Within DD-r²SCANH, Ca2TaNO3 (Cmcm) (keeping the Sr2TaNO3 lattice) is found to have a computed E_g of 2.53 eV.
MoV2S6 (R-3) was studied in HISS, where its computed E_g equals 0.00 eV.
Ti2Si (P4/nmm) was studied in WC, where its computed E_g equals 0.00 eV.
Within WC, cubic ZnTe is found to have a computed E_g of 1.24 eV. In the lab, ZnTe (F-43m) shows a band gap of 2.2 eV (cubic, 298 K).
Li4AgCl5 (R3m) (uniaxial strain ε = -1% along [1-100]) was studied in r²SCAN, where its computed E_g equals 3.20 eV.
Within r²SCAN+D3(BJ), BaPdO3 (C2/m) is found to have a computed E_g of 1.82 eV.
Within HSE, defect chalcopyrite MnGa2S4 (+3% equibiaxial strain in (001)) is found to have a computed E_g of 3.19 eV. Experiment gives unstrained MnGa2S4 (I-4) a band gap of 3.75 eV (single crystal, along c, spectroscopic ellipsometry).
BaCaAu4Si4 (Cmmm) was studied in HSEsol, where its computed E_g equals 0.00 eV.
Within HSE, Sr3PtO4 (I4/mmm) (remark: doubtful: two programs disagree under PBEsol) is found to have a computed E_g of 3.28 eV.
Within HSE, MnTe (Cmc2_1) (+2.4% equibiaxial strain in (100)) is found to have a computed E_g of 2.76 eV. In the lab, unstrained MnTe (B8, P63/mmc) shows an optical gap of 1.3 eV.
KICl2 (P6_3/mmc) was studied in HSE, where its computed E_g equals 3.19 eV.
VSTe (P3m1) (keeping the SnSTe lattice) was studied in HSE12s, where its computed E_g equals 0.00 eV.
Within HSE, CaSnN2 (I-42d) is found to have a computed E_g of 2.40 eV. In experiments on CaSnN2 (R-3m), the band gap is 2.3 eV (UV-vis diffuse reflectance).
Within evGW0@r²SCAN, CuSeO3 (P-1) (under 6 GPa pressure) (remark: not the ground state) is found to have a computed E_g of 3.55 eV. In the lab, CuSeO3 (phase not stated) at ambient pressure shows a band gap of 3.9 eV.
Within HSE12s+SOC, HfNi2Si2 (I4/mmm) is found to have a computed E_g of 0.00 eV.
IrCd2 (Fm-3m) was studied in r²SCAN+rVV10, where its computed E_g equals 0.00 eV.